Computed values

compound	symmetry	case	theory	remark	result	experimental value
ordered Ba₀.₇₅Ca₀.₂₅Te	No. 13	neutral Ar at an interstitial site, 32-atom cell	HSE06 hybrid DFT	-	theoretical largest spacing between adjacent energy levels near the Fermi level 2.232 eV; theoretical HOMO-LUMO gap 2.232 eV	-
YSc₃Al₃N₇	No. 8	neutral Al vacancy (site 3 of 3), 42-atom cell	HSE06 hybrid DFT	doubtful: the moment doesn't fit the electron count, so bands are partly filled on this k-mesh	theoretical largest spacing between adjacent energy levels near the Fermi level 0.729 eV; theoretical HOMO-LUMO gap 0.000 eV; cell spin magnetic moment 1.75 μ_B; highest spin magnetic moment among all atomic sites 0.531 μ_B	-
InGaAl₄As₆	No. 156	neutral antisite As on the Ga sublattice, 48-atom cell	HSE06 hybrid DFT	-	theoretical largest spacing between adjacent energy levels near the Fermi level 0.425 eV; theoretical HOMO-LUMO gap 0.425 eV; cell spin magnetic moment 0.000 μ_B; highest spin magnetic moment among all atomic sites 0.000 μ_B	-
KAuCdSe2	P-1	neutral Se vacancy, 30-atom cell	DFT-LDA	-	theoretical largest spacing between adjacent energy levels near the Fermi level 1.684 eV; theoretical HOMO-LUMO gap 1.684 eV	-
InSiTe3	P-31m	-	HSE06+D3(BJ)	-	theoretical largest spacing between adjacent energy levels near the Fermi level 0.965 eV; theoretical HOMO-LUMO gap 0.965 eV	-
Be₂La₂O₅	No. 15	S-on-O substitution (site 3 of 4), 1 in 20	GW (G0W0 from r2SCAN)	-	theoretical largest spacing between adjacent energy levels near the Fermi level 6.164 eV; theoretical HOMO-LUMO gap 6.164 eV	-
Sr₂SnO₄	No. 138	Lu-on-Sn substitution, 1 in 4	B3PW91	-	theoretical largest spacing between adjacent energy levels near the Fermi level 3.427 eV; theoretical HOMO-LUMO gap 1.061 eV; cell spin magnetic moment 1 μ_B; highest spin magnetic moment among all atomic sites 0.324 μ_B	undoped Sr2SnO4 (Cmce): optical gap 4.6 eV (roughly, at an unstated temperature, by optical absorption)
wurtzite-stannite Cu₂ZnGeS₄	No. 31	-	evGW0@r2SCAN	-	theoretical largest spacing between adjacent energy levels near the Fermi level 1.300 eV; theoretical HOMO-LUMO gap 1.300 eV	band gap 2.04 eV (orthorhombic)